Calculated properties

At the AM05 level, ZnPbSSe (R3m) shows a volume of 22 Å³/atom.
According to PBE, an isolated sheet of ordered Hf$_{0.5}$Zr$_{0.5}$Si$_{0.5}$Ge$_{0.5}$Te$_4$ has a hole mass (harmonic mean over directions) of 0.205 m_e.
According to PBEsol, PbMoO$_3$Se (Amm2) has a density of states within about 0.2 eV of the Fermi level of 0.219 states/eV per atom, a spin polarisation near the Fermi level of 13.49 % and a largest spin moment on one atom of 0.140 μB.
According to PET-OMAD-S (machine-learned potential), Sn$_2$CSi (R3m) (+1% biaxial strain parallel to (0001), zero out-of-plane strain) has an energy relative to the unstrained cell of 2.177 meV/atom and a mean in-plane stress, positive in tension of 1.627 GPa.
According to PBEsol, TaNbSi2C4 (P3m1) (P3m1 order with 20% unlike pairs) has a volume of 12 Å³/atom.
According to r2SCAN, dichromium trisulfide (R$\bar{3}$) has a calculated band gap of 0.8 eV. Experimentally, it has a band gap of 0.98 eV (powder, UV-Vis absorption).
According to PBEsol, BaPbHf$_2$O$_6$ (P4/mmm) (+0.75% isotropic strain within the (110) plane) has a lattice constant a of 4.136 Å, a lattice constant c of 8.321 Å, a density of 9.303 g/cm³, a mean distance to the nearest neighbour of 2.236 Å, a shortest distance from Pb to its first shell of neighbours of 2.906 Å and a longest distance from Pb to its first shell of neighbours of 2.944 Å.
At the PBE+U level, Ba$_3$Cr$_2$TeO$_9$ (P6$_3$mc) shows a net moment of 0.0 μB/atom.
At the PBE level, FeCoPd (I4mm) shows a volume of 13 Å³/atom.
At the PBEsol level, lead titanium oxide (Imma) shows a density of 8.350 g/cm³, a mean distance to the nearest neighbour of 2.097 Å, a lattice constant a of 5.543 Å, a lattice constant b of 7.827 Å, a lattice constant c of 5.557 Å and a mean distance from the Ti site to its 6 nearest neighbours of 1.965 Å. Experimentally, PbTiO3 (tetragonal, P4mm) has a density of 7.94 g/cm³ (calculated from crystal structure).
According to PBEsol, HTT lanthanum cuprate (+2.4% isotropic strain within the (110) plane) has a lattice constant a of 3.761 Å, a lattice constant c of 13.36 Å, a density of 7.130 g/cm³, a mean distance to the nearest neighbour of 2.147 Å, a shortest distance from Cu to its first shell of neighbours of 1.881 Å and a longest distance from Cu to its first shell of neighbours of 1.881 Å. In the lab, unstrained La2CuO4 (Cmce) shows a density of 7.03 g/cm³ (single crystal, annealed in N2). In the lab, unstrained La2CuO4 (tetragonal, I4/mmm) shows a = 3.81, c = 13.18 Å.
At the optB88-vdW level, AgCu$_2$Sn (F$\bar{4}$3m) shows a density of states within about 0.2 eV of the Fermi level of 0.229 states/eV per atom and a mean Fermi velocity of 11.32 10⁵ m/s.
At the PET-OMAD-S (machine-learned potential) level, ordered In$_{0.5}$Al$_{0.5}$As$_{0.5}$Sb$_{0.5}$ (R3m) (external pressure of 1 GPa) shows a volume of 28 Å³/atom.
At the PBE level, GaBP$_2$ (R3m) shows a lowest optical phonon at the zone centre (negative if imaginary) of 72.66 cm⁻¹.
According to PBE0@PBE, Li2O (Fm-3m) (+3.6% biaxial strain in the (001) plane, other dimensions held) has a calculated band gap of 7.0 eV. As measured, unstrained Li2O (Fm-3m) has a band gap of 8.0 eV.
At the PBEsol level, Fe$_2$Ga (Cmmm) shows a volume of 12 Å³/atom.